DFT results

We ran DFT-r2SCAN on orthorhombic Ir$_{2}$CoSc$_{3}$ (space group Cmmm) and found that its Sc 3d partial density of states at the Fermi level per eV per Sc atom is 0.16, its Co 3d partial density of states at the Fermi level per eV per Co atom is 0.096 and its Ir 5d partial density of states at the Fermi level per eV per Ir atom is 0.11.
When tetragonal Al$_{8}$Mn$_{4}$Ce (space group I4/mmm) is calculated with DFT-r2SCAN, the B$_{0}$ is 87 GPa.
We ran DFT-r2SCAN on monoclinic InMg$_{5}$ (space group Cm) and found that its unscreened Drude ħω_p is 6.78 eV, its lowest principal unscreened plasma frequency is 6.33 eV, its lowest plasmon excitation energy is 11.14 eV, its Q$_{LSP}$ (−ε′/ε″) at 633 nm is 2.7, its solar absorptance α$_{s}$ (opaque) is 11 % and its T$_{vis}$ of a 10 nm film is 20 %.
When monoclinic Th$_{3}$Ce$_{3}$O$_{11}$ (space group Pm) is calculated with DFT-HSE06, the calculated smallest direct band-gap energy E$_{g}$,dir is 0.30 eV.
We ran DFT-r2SCAN on monoclinic RhRu$_{5}$V$_{6}$ (space group C2/m) and found that its minimum V–V interatomic distance is 2.47 angstrom, its V–Ru nearest-neighbor distance is 2.48 angstrom and its V–Rh nearest-neighbor distance is 2.62 angstrom.
We ran DFT-r2SCAN on tetragonal Rh$_{4}$La$_{2}$Li$_{2}$B (space group I4/mmm) and found that its reflectance at 450 nm is 53 %, its reflectance at 550 nm is 50 %, its reflectance at 633 nm is 49 % and its reflectance at 650 nm is 49 %.
When trigonal CdKAsCl$_{6}$ (space group P312) is calculated with r2SCAN+rVV10 shifted to the HSE06 gap, the long-wavelength index of refraction is 1.91, the ion-clamped dielectric constant is 3.67, the index of refraction n for 589 nm light is 1.98, the static electronic birefringence is 0.023, the birefringence at 589 nm is 0.029 and the V$_{d}$ is 19.
When tetragonal Al$_{2}$Ir$_{3}$Sc (space group P4/mmm) is calculated with DFT-r2SCAN, the n(Sc 3d) per atom summed over filled states is 1.9, the Sc 3d-band center vs. E$_{F}$ (occupied states) is -3.21 eV, the n(Ir 5d) per atom summed over filled states is 8.1, the Ir 5d-band center vs. E$_{F}$ (occupied states) is -3.61 eV, the n(Al 3p) per atom summed over filled states is 2.2 and the Al 3p-band center vs. E$_{F}$ (occupied states) is -5.13 eV.
When monoclinic CrAg$_{2}$O$_{5}$ (space group C2/c) is calculated with DFT-r2SCAN, the splitting between the top valence band and the next same-spin band is 0.27 eV.
We ran DFT-r2SCAN on CTGS (TaGa$_{3}$Ca$_{3}$Si$_{2}$O$_{14}$) and found that its stiffness coefficient c$_{11}$ is 160 GPa, its stiffness coefficient c$_{12}$ is 77.6 GPa, its stiffness coefficient c$_{13}$ is 80.4 GPa, its stiffness coefficient c$_{33}$ is 230 GPa, its stiffness coefficient c$_{44}$ is 33.0 GPa and its stiffness coefficient c$_{14}$ is -0.6 GPa. In experiments on it, the C11 is 159.8 GPa (4.2 K, ultrasonic pulse-echo), the C12 is 83.15 GPa (4.2 K, ultrasonic pulse-echo), the C13 is 70.6 GPa (4.2 K, ultrasonic pulse-echo), the C33 is 225.1 GPa (impedance and pulse-echo) and the C44 is 41.5 GPa (impedance and pulse-echo).
We ran DFT-r2SCAN on monoclinic CrTi (space group P2$_{1}$/m) and found that its net magnetic moment μ is 0.00 μB/atom.
We ran r2SCAN+rVV10 on trigonal LaCaKCl$_{6}$ (space group P$\bar{3}$1c) and found that its absolute value of eQV_zz/h at the calcium nucleus is 0.393 MHz, its highest ν$_{NQR}$(Ca) is 0.084 MHz, its main component V$_{zz}$ of the EFG tensor at La is 4.51 ×10²¹ V/m², its EFG asymmetry parameter η at the La site is 0.00, its absolute value of eQV_zz/h at the lanthanum nucleus is 22.5 MHz and its highest ν$_{NQR}$(La) is 4.81 MHz.
We ran DFT-r2SCAN on triclinic BaGeB$_{2}$S$_{6}$ (space group P1) and found that its stiffness coefficient c$_{44}$ is 24.9 GPa, its stiffness coefficient c$_{55}$ is 40.3 GPa, its stiffness coefficient c$_{66}$ is 17.4 GPa, its stiffness coefficient c$_{14}$ is 0.2 GPa, its stiffness coefficient c$_{15}$ is 1.0 GPa and its stiffness coefficient c$_{16}$ is -2.5 GPa.
We ran DFT-r2SCAN on La2HfVN5 (space group Cmc21) and found that its m$_{h}$* along c is 0.89 m₀, its hole effective mass along b is 1.1 m₀ and its a-axis hole effective mass is 1.7 m₀.
We ran DFT-r2SCAN on SrCa2Pd3Pt6 (space group R-3m) and found that its V/N is 18.6 Å³/atom.
We ran DFT-r2SCAN on LaCu4Sb3 (space group P4/mmm) and found that its real permittivity ε′ at 633 nm is 4.0 and its imaginary part of the dielectric function at 633 nm is 23.